compound; symmetry; case; functional; remark; result; measured
Tl3Al13S21; Cm; -; HSE06; -; cell volume per atom 23.6 A^3/atom; volume 22.85 Å³/atom (295 K, diffraction)
ZnGaAsS; R3m; -; DD-RSH-CAM with spin-orbit coupling; -; computed minimum direct energy gap less the fundamental gap with the dielectric-dependent range-separated hybrid DD-RSH-CAM 0.00 eV; -
B2 zirconium cobalt; -; neutral missing Co atom; r²SCAN; -; "E_f(VX) for the most electronegative element X 1.63 eV; net magnetic moment of the vacancy supercell relative to the pristine supercell -2.45 μB"; -
hexagonal perovskite Ba5Ta4O15; -; neutral missing Ta atom; r²SCAN; -; net magnetic moment of the vacancy supercell relative to the pristine supercell 1 μB; -
Nb3C2; Fddd; -; r²SCAN; -; net magnetic moment μ 0.00 Bohr magnetons per atom; -
Zr2Tc3Si4; C2/c; -; r²SCAN; the magnetic order is undecided; "largest atom-resolved magnetic moment 0.27 μB; magnetic polarization J 0.00 T; abs((N_↑ − N_↓)/(N_↑ + N_↓)) at EF 0.00 %; lowest energy among non-FM spin configurations, referenced to FM -2 meV per magnetic atom"; -
MnCo2Ga8; I4/mmm; -; r²SCAN; -; "mass density 6.90 g/cc; energy relative to the most stable decomposition products 13 meV per atom; cohesive energy per atom 3.39 eV atom⁻¹; total DOS at the Fermi energy 0.24 per eV per atom"; -
copper (Cu); Pm-3m; spin polarization neglected; r2SCAN+rVV10; -; formation energy per atom 0.04 eV atom⁻¹; -
La2FeGaO6; P21/c; neutral missing La atom, La-rich; r²SCAN; -; formation energy E_f 10.30 eV; -
Ba2Zr2O5; P4/mmm; -; r²SCAN; -; "mass density 6.07 g/cc; energy relative to the most stable decomposition products 96 meV per atom; cohesive energy per atom 6.52 eV atom⁻¹; total DOS at the Fermi energy 0.06 per eV per atom"; -
Cs3AlTe3; P21/c; -; r²SCAN; -; formation energy per atom -1.18 eV atom⁻¹; -
Mg2MnPd5; Pbam; (041) surface; r²SCAN; on (041), S next to Mn and Pd, H to Pd; "dissociation barrier of adsorbed H2S (r2SCAN) 0.00 eV; ETS(H2S dissociation, r²SCAN) -0.447 eV"; -